When In₄Al₂N₅Sb in P3m1 is calculated with PET-MAD-S 1.6 (machine-learned potential), the shear modulus (Hill average) is 37.11 GPa, the Young's modulus (Hill average) is 100.7 GPa, the elastic constant C11 is 168.0 GPa, the elastic constant C12 is 93.35 GPa, the elastic constant C13 is 80.75 GPa and the elastic constant C33 is 209.7 GPa. We ran LDA on TiO2 in P-3m1 and found that its calculated band gap is 2.5 eV. Experiment gives TiO2 (anatase, I41/amd) a band gap of 3.14 eV (powder, single-beam photoacoustic spectroscopy). We ran r2SCAN on Ti2Ni2GeSi in R3m and found that its calculated band gap is 0.8 eV. When Sr₂PCl in R-3m is calculated with PBEsol, the energy of formation is -1.7 eV/atom. We ran PBEsol on LiCdSeI in R3m (remark: without LO-TO splitting) and found that its top optical phonon is 360 cm-1. When La₂PdCu in Amm2 is calculated with r²SCAN+rVV10, the density of states within about 0.2 eV of the Fermi level is 0.939 states/eV per atom and the mean Fermi velocity is 3.486 10⁵ m/s. We ran r²SCAN+SOC on Pd₂AuIn in P4/mmm and found that its calculated band gap is 0.0 eV. We ran HSE06 on SnGeSi in C2/m (-0.8% biaxial strain in the (100) plane) and found that its calculated smallest direct gap is 0.890 eV, its energy relative to the unstrained cell is 1.567 meV/atom and its mean in-plane stress, positive in tension is -1.245 GPa. We ran PBEsol on BaSrSTe in R3m and found that its mean electron mass is 0.38 m_e. We ran HSE06+BSE on Hf₃SnO₈ in P-43m and found that its refractive index at 589 nm with excitons is 2.223. When Mg₂Nb₂Ti in I4/mmm is calculated with r2SCAN, the volume is 19 Å³/atom. When Cs₄BaSr₃Bi₄ in I-42m is calculated with PBEsol, the transverse speed of sound in a polycrystal is 1.131 km/s and the elastic Debye temperature is 102.4 K.